{"compound": "ordered Ge₀.₇₅Si₀.₂₅", "space_group": "P-3m1", "method": "PET-OMAD-S (machine-learned potential)", "remark": "without LO-TO splitting", "ω_max(Γ) [cm⁻¹]": 386}
{"compound": "PbSi₂", "space_group": "I-4m2", "method": "MACE-MPA-0 (machine-learned potential)", "remark": "without LO-TO splitting", "ω_max(Γ) [cm⁻¹]": 373}
{"compound": "Pb₃GeSe₄", "system": "ultrathin sheet", "method": "PBE", "average distance from each atom to its closest neighbor [Å]": 2.799, "thickness excluding van der Waals radii [Å]": 2.533, "a-axis length [Å]": 7.392, "mean distance between the lead site and the 4 closest atoms [Å]": 2.933}
{"compound": "B2 ruthenium aluminide", "measured": "volume 13.39 Å³/atom (diffraction)", "method": "r2SCAN+rVV10", "volume per atom [Å³ per atom]": 13.2}
{"compound": "Nb₂TaCrN₄", "space_group": "R-3m", "method": "MACE-MPA-0 (machine-learned potential)", "frequency of the lowest Γ-point optical mode (negative values denote imaginary frequencies) [cm⁻¹]": -37.67}
{"compound": "rutile SnO2", "space_group": "P42/mnm", "system": "+1.5% uniaxial strain along [001], other dimensions held", "method": "CHGNet 0.3.0+D3(BJ) (machine-learned potential)", "E(ε) − E(0) [meV atom⁻¹]": 2.835, "uniaxial stress (tension positive) [GPa]": 4.551}
{"compound": "rock-salt hafnium monocarbide", "space_group": "Fm-3m", "system": "(001)-plane biaxial strain: -0.8%", "method": "PBE", "frequency of the lowest Γ-point optical mode (negative values denote imaginary frequencies) [cm⁻¹]": 413.9}
{"compound": "Ti₂ZrNbSi₄", "space_group": "Pmmm", "method": "WC", "volume per atom [Å³ per atom]": 15.5}